Computed values

- InAsO4 (Cmcm, #63): SCAN computed bandgap energy 2.10 eV
- H2CdO2 (Cm): r2SCAN meta-GGA cell volume per atom 10.0 A^3/atom [experimental value: volume = 9.85 Å³/atom (diffraction)]
- rhombohedral GeTe, biaxial ε_∥ = +1%, (0001) plane: DD-r2SCANH computed bandgap energy 0.75 eV [experimental value: unstrained GeTe (R3m): optical gap = 0.5 eV]
- BaSrLaRuO6 (R3), +3% uniaxial strain along [11-20]: MACE-MPA-0 (machine-learned potential) (remark: not the ground state) lowest optical-branch frequency at the BZ center (negative for an imaginary mode) 64.03 1/cm